First-principles data

| crystal | space group | system | method | remark | result | lab value |
|---|---|---|---|---|---|---|
| PPdPt2Te | P21/m | - | PET-OMat-S (machine-learned potential) | - | Hill shear modulus 28.44 GPa; Young's modulus (Voigt–Reuss–Hill average) 78.38 GPa; ν_VRH 0.378; polycrystalline longitudinal elastic wave velocity vl 3.514 km/s; polycrystalline shear wave velocity 1.557 km/s; Debye characteristic temperature from elastic data 197.7 K | - |
| Lu3Si2Zn4 | P-62m | - | DFT (PBEsol) | - | second-order elastic constant C33 176.4 GPa; second-order elastic constant C44 94.41 GPa; ν_VRH 0.208; polycrystalline longitudinal elastic wave velocity vl 4.624 km/s; polycrystalline shear wave velocity 2.807 km/s; Debye characteristic temperature from elastic data 357.4 K | - |
| C4H4TlI3N2 | P-1 | +1.5% strain along [010], no Poisson relaxation | r²SCAN+D3(BJ) | doubtful | average electron effective mass 2.15 m0 | - |
| Bi2GeTe4 | R-3m | under biaxial strain of -1% in the (10-10) plane | r²SCAN+rVV10 | - | average electron effective mass 0.11 m0 | - |
| KAu2AsO4 | I222 | - | DFT (r2SCAN) | - | polycrystalline shear wave velocity 0.984 km/s; Debye characteristic temperature from elastic data 128.6 K | - |
| AlAuSe4Si | I-4 | - | hybrid DFT (HSE06) | - | a-axis lattice constant 5.698 Å; lattice parameter c 10.48 Å; calculated density 5.542 g/cm3; mean NN distance 2.356 Å | - |
| SrLi4Ge3 | P4/mmm | - | MACE-MPA-0 (machine-learned potential) | - | average volume per atom 21.3 A^3/atom | - |
| Mo3InO9 | P6mm | +1.2% uniaxial strain along [0001] | DFT (PBEsol) | - | density of electronic states g(E) within roughly 0.4 eV on either side of the Fermi level 0.320 states/eV per atom; spin polarization P close to the Fermi level 13.00 %; largest single-site spin moment (m_max) 0.189 μB; strain energy 0.277 meV/atom; uniaxial tensile stress (negative in compression) 0.936 GPa | - |
| AsAu3BaGe4Sr | Pmm2 | - | DFT (PBEsol) | - | E_form -0.50 eV per atom | - |
| Y3TaO7 | Cmcm | -3% biaxial strain in the (010) plane, other dimensions held | hybrid DFT (HSE06) | - | calculated band gap 4.98 eV | - |
| MgSiO3 post-perovskite | Cmcm | - | hybrid DFT (HSE06) | - | optical absorption threshold at 10 per micron 8.447 eV; reflectance (589 nm) 6.846 %; n at 589 nm 1.709; Im(ñ) at 589 nm 0.000; n at 193 nm 1.845; Im(ñ) at 193 nm 0.000 | MgSiO3 (enstatite): refractive index 1.65 (approximate average index) |
| I2OS | P21/m | fixed SOBr2 cell | PBEsol+D3 | - | calculated Eg^dir 0.891 eV | - |
| Cs2InSb | P21/m | +1% uniaxial strain parallel to [010] | hybrid DFT (HSE06) | doubtful | average electron effective mass 0.62 m0 | - |
| Ga4GePb4S12 | P-421c | under biaxial strain of +3.6% in the (001) plane | DFT (PBEsol) | - | average volume per atom 24.2 A^3/atom | unstrained Ga4GePb4S12 (P-421c): volume 23.43 Å³/atom (293 K, diffraction) |
| Ni2Ge | P63/mmc | +0.8% uniaxial strain along [11-20] | DFT (PBEsol) | - | density of electronic states g(E) within roughly 0.2 eV on either side of the Fermi level 0.606 states/eV per atom; strain energy 0.351 meV/atom; uniaxial tensile stress (negative in compression) 1.240 GPa | - |
| COS (carbonyl sulfide) | R3m | +2% biaxial (10-10) strain at constant perpendicular cell length | TASK | - | calculated Eg^dir 6.183 eV | - |
| CoFe2Mn | P4/mmm | +1.5% uniaxial strain parallel to [001] | rSCAN | - | density of electronic states g(E) within roughly 0.2 eV on either side of the Fermi level 0.498 states/eV per atom; average vF 2.677 10⁵ m/s; spin polarization P close to the Fermi level 59.58 %; largest single-site spin moment (m_max) 2.762 μB | - |
| CoFe6Mn2Ni3 | P4mm | - | DFT (PBEsol) | doubtful | average volume per atom 10.6 A^3/atom | - |
| HfSe6TaZr | P3m1 | under biaxial strain of -0.5% in the (0001) plane | HSE06+D3(BJ) | - | density of electronic states g(E) within roughly 0.2 eV on either side of the Fermi level 0.231 states/eV per atom | - |
| Mg3NbO4 | Cmmm | - | DFT (r2SCAN) | - | Debye characteristic temperature from elastic data 758.4 K | - |
| C11H12FIN4O3 | P1 | 2 GPa | optB86b-vdW | doubtful | average electron effective mass 1.69 m0 | - |
| Ag3Al2InSe6 | I-4 | 2 GPa | PET-MAD-S 1.6 (machine-learned potential) | - | average volume per atom 24.8 A^3/atom | - |
| La2O3 (lanthana) | Pnma | under biaxial strain of +0.5% in the (100) plane | PBE0 | - | calculated Eg^dir 4.815 eV | La2O3 (C-form, Ia-3): optical gap 5.6 eV (film, onset of strong absorption, UV absorption edge) |
| Ga3Hf5 | P63/mcm | - | DFT (r2SCAN) | - | E_form -0.52 eV per atom | formation enthalpy -0.4705 eV/atom (298 K, direct synthesis calorimetry) |